Simulation summary

crystal	space group	system	theory	remark	result	experiment
Ti3Pd2PtGe2Si	Amm2, #38	under uniaxial strain of +2% in the [001] direction	PBEsol	-	density of states within about 0.2 eV of the Fermi level 0.519 states/eV per atom; energy relative to the unstrained cell 3.368 meV/atom; uniaxial stress, positive in tension 3.603 GPa	-
HfTiCSi	Pm, #6	(100) in-plane biaxial strain of +2%	r2SCAN	-	lattice constant a 4.782 Å; lattice constant b 3.308 Å; lattice constant c 7.426 Å; density 7.620 g/cm³; mean distance to the nearest neighbour 2.245 Å; shortest distance from Ti to its first shell of neighbours 2.165 Å	-
FeIr2Ga3	P4/mmm, #123	-	r2SCAN	-	energy of formation -0.26 eV per atom	-
In3GaPAs3	Cm, #8	(001) in-plane biaxial strain of -2%	SevenNet-0 (machine-learned potential)	-	volume 26.7 Å³ per atom	-
NbNi6Si	P4/mmm, #123	-	PET-OMat-S (machine-learned potential)	-	lowest optical phonon at the zone centre (negative if imaginary) 145.8 cm⁻¹	-
Hf2IrRhCo2Ga2	P-4m2, #115	-	r2SCAN	-	net moment 0.25 μB per atom	-
ZnInGaSnN4	Aem2, #39	ordered Cm structure with 100% unlike-atom pairs	r2SCAN	-	mean electron mass 0.07 electron masses	-
Ti5Ga3	Cmmm	-	PBEsol	without LO-TO splitting	top optical phonon 287 cm⁻¹	-
BeZnPb2As4	I-42m	on the lattice of BeZnSn2As4	r2SCAN	-	density of states within about 0.2 eV of the Fermi level 0.049 states/eV per atom	-
Rb2BaCd2S4	C2/m, #12	-	PET-MAD-S 1.6 (machine-learned potential)	-	lowest optical phonon at the zone centre (negative if imaginary) 34.08 cm⁻¹	-
KTiF2Cl2	P4/mmm, #123	-	PBEsol	-	volume 20.6 Å³ per atom	-
L12 VRh3	-	(111) in-plane biaxial strain of +1.6%	r2SCAN	-	density of states within about 0.2 eV of the Fermi level 0.580 states/eV per atom; mean Fermi velocity 4.940 10⁵ m/s; energy relative to the unstrained cell 12.63 meV/atom; mean in-plane stress, positive in tension 9.110 GPa	-
BeZn3SeTe3	Amm2, #38	-	HSE12s	-	theoretical band gap 2.28 eV	-
Cd5Zn2Te7	R3m	-	r2SCAN	-	volume 33.3 Å³ per atom	-
TaRu2In	Fm-3m, #225	+2.25% [110]/[001] shear strain	LDA	-	energy relative to the unstrained cell 3.031 meV/atom; shear stress 2.847 GPa	-
Au4Ag4Ge	I4/mmm, #139	-	LDA	-	volume 16.6 Å³ per atom	-
Ag2Sn5	C2/m, #12	-	PET-OMat-S (machine-learned potential)	doubtful	shear modulus (Hill average) 12.91 GPa; Young's modulus (Hill average) 35.79 GPa; Poisson's ratio (Hill average) 0.386; longitudinal speed of sound in a polycrystal 3.006 km/s; transverse speed of sound in a polycrystal 1.296 km/s; elastic Debye temperature 149.2 K	-
ordered Si0.5Sn0.5	I-4, #82	-	r2SCAN	doubtful	mean electron mass 0.26 electron masses	-
LiMnAu2	Fm-3m, #225	two-up, two-down spin sequence	r2SCAN	-	net moment 0.00 μB per atom	-
Lu4ZrAg5	P4/mmm, #123	-	vdW-DF-cx	-	density of states within about 0.2 eV of the Fermi level 0.782 states/eV per atom	-
Pt4Ag3Sn	I4/mmm, #139	-	PBEsol	-	lowest optical phonon at the zone centre (negative if imaginary) 74.72 cm⁻¹	-
MgZrPdAg	F-43m, #216	lattice parameters set to MgZrPdZn values	WC	-	density of states within about 0.2 eV of the Fermi level 0.742 states/eV per atom; mean Fermi velocity 4.093 10⁵ m/s	-
L1₁-ordered PtCu	-	(10-10) in-plane biaxial strain of -1.6%	r2SCAN	-	lattice constant c 12.60 Å; density 16.01 g/cm³; mean distance to the nearest neighbour 2.619 Å; shortest distance from Pt to its first shell of neighbours 2.619 Å; longest distance from Pt to its first shell of neighbours 2.737 Å; strain normal to the (10-10) plane 1.497 %	unstrained PtCu (L1_1 (rhombohedral, ordered), R-3m): a = 2.7, c = 12.9 Å; unstrained PtCu (rhombohedral mineral, R-3m): density 15.63 g/cm³ (calculated from X-ray cell)
NaCu2VTe4	P-42m, #111	-	PBE0	-	theoretical band gap 1.86 eV	-
SnSSe	P6_3mc, #186	-	r2SCAN+D3(BJ)	-	lattice constant a 3.742 Å; lattice constant c 12.22 Å; density 5.149 g/cm³; mean distance to the nearest neighbour 2.628 Å; shortest distance from S to its first shell of neighbours 2.600 Å; longest distance from S to its first shell of neighbours 2.600 Å	-
V5Pd	C2/m, #12	(001) in-plane biaxial strain of -2.25%	PBEsol	-	density of states within about 0.2 eV of the Fermi level 0.868 states/eV per atom; energy relative to the unstrained cell 13.67 meV/atom; mean in-plane stress, positive in tension -7.470 GPa	-
FeCr2S4	Fd-3m	-0.5% uniaxial strain along [001]	r2SCAN	-	density of states within about 0.4 eV of the Fermi level 0.360 states/eV per atom; spin polarisation near the Fermi level 95.89 %; largest spin moment on one atom 3.195 μB	unstrained FeCr2S4 (Fd-3m): ordered moment 4.2 μB (powder, for Fe, neutron diffraction)
Ti4FeCo3	I4/mmm, #139	ordered I4/mmm structure with 42% unlike-atom pairs	PBEsol	-	net moment 0.26 μB per atom	-
Mn5C2	C2/c	-	PBEsol+DMFT	-	largest lasting moment of a d shell in the paramagnet 0.701 μB; largest instantaneous moment of a d shell 2.134 μB; mass enhancement of the quasiparticles 1.622	-
Co3Pd4Ni	Pmm2, #25	-	PET-OMat-S (machine-learned potential)	-	bulk modulus 160 GPa	-
CsAu	Pm-3m	at 2 GPa	rev-vdW-DF2	-	hole mass (harmonic mean over directions) 0.122 m_e	-
SrPb2N2	P-3m1, #164	-	r2SCAN	-	shear modulus (Hill average) 23.67 GPa; Young's modulus (Hill average) 58.75 GPa; elastic constant C11 130.6 GPa; elastic constant C12 42.12 GPa; elastic constant C13 13.05 GPa	-